Simulation summary

According to DFT-HSE06, orthorhombic tin selenide in Pnma has a formation energy of -0.44 eV/atom. As measured, it has a formation enthalpy of -91 kJ/mol (298 K, thermochemical tables).
According to r2SCAN+rVV10, corrected for spin-orbit coupling, orthorhombic strontium hafnate in Pnma has a formation energy of -3.71 eV/atom. As measured, it has a formation enthalpy of -3.697 eV/atom (298 K, Kubaschewski's thermochemical tables).
According to rVV10, sulvanite Cu3NbSe4 in P-43m has a formation energy of -0.45 eV/atom.
At the optB86b-vdW level, KY(TeO3)2 in Pnma shows a formation energy of -2.02 eV/atom.
At the RPBE level, Ga$_2$EuSe$_4$ in Fddd shows a formation energy of -0.99 eV/atom.
According to optB88-vdW, ammonium chloride in P$\bar{4}$3m has a formation energy of -0.64 eV/atom. In experiments on NH4Cl (solid, Pm-3m), the formation enthalpy is -75.4 kcal/mol (298 K).
According to r2SCAN+D3, YCsTe$_3$O$_8$ in R$\bar{3}$ has a formation energy of -1.86 eV/atom.
At the DFT (LDA) level, lanthanum tetraboride in P4/mbm shows a formation energy of -0.59 eV/atom.
According to PBE0, SrB4O7 in Pmn21 has a formation energy of -2.73 eV/atom. When it is measured, the formation enthalpy is -3332.6 kJ/mol (orthorhombic, 298 K).
At the BEEF-vdW, with its ensemble's spread level, Fe2(SeO3)3 in P63/m shows a formation energy of -0.92 eV/atom. When Fe2(SeO3)3 (phase not stated) is measured, the formation enthalpy is -1706.2 kJ/mol (298 K).
According to rVV10, wurtzite copper hydride has a formation energy of 0.15 eV/atom. In the lab, CuH (P63mc) shows a formation enthalpy of 5.1 kcal/mol (298 K).
At the PBE+U level, Cr$_2$ZnSe$_4$ in Fd$\bar{3}$m shows a formation energy of -0.66 eV/atom.
According to vdW-DF-cx, stannite copper zinc germanium selenide has a formation energy of -0.31 eV/atom.
According to DFT-PBEsol, CrB-type yttrium monosilicide in Cmcm has a formation energy of -0.93 eV/atom. In experiments on it, the formation enthalpy is -135 kJ/mol (298 K).
At the r2SCAN+D3 level, Tl2CeP2S7 in P21/c (remark: D3 may have made this false) shows a formation energy of -0.91 eV/atom.
According to revTPSS, Pt$_3$Tm in Pm$\bar{3}$m has a formation energy of -1.05 eV/atom. As measured, it has a formation enthalpy of -364 kJ/mol (give or take 0.022, by direct synthesis calorimetry).
According to r2SCANh, B2 AlPd in Pm$\bar{3}$m has a formation energy of -0.97 eV/atom. Experiment gives AlPd (phase not stated) a formation enthalpy of -39 kcal/mol, or -0.846 eV/atom (298 K).
At the DFT-HSE06 level, orthorhombic LaFeO3 in Pnma shows a formation energy of -2.73 eV/atom. As measured, it has a formation enthalpy of -1374 kJ/mol, or -2.848 eV/atom (298 K).
According to r2SCAN+D3, NaCl-type ytterbium monoselenide has a formation energy of -2.31 eV/atom. As measured, it has a formation enthalpy of -443.9 kJ/mol (298 K).
According to DFT-PBE, calciotantite (Ta$_4$CaO$_{11}$) has a formation energy of -2.94 eV/atom.
According to DFT-PBEsol, TbRbSe$_2$ in R$\bar{3}$m has a formation energy of -1.74 eV/atom.
At the DFT-PBEsol level, C15 Fe$_2$Y in Fd$\bar{3}$m shows a formation energy of -0.06 eV/atom.
According to DFT-PBE, DyAs in Fm-3m has a formation energy of -1.55 eV/atom. Experimentally, it has a formation enthalpy of -78.1 kcal/mol (NaCl structure).
At the revPBE level, bixbyite indium oxide shows a formation energy of -1.41 eV/atom. Measurements on In2O3 (Ia-3) find a formation enthalpy of -1.92 eV/atom (C-M2O3 type, 298 K).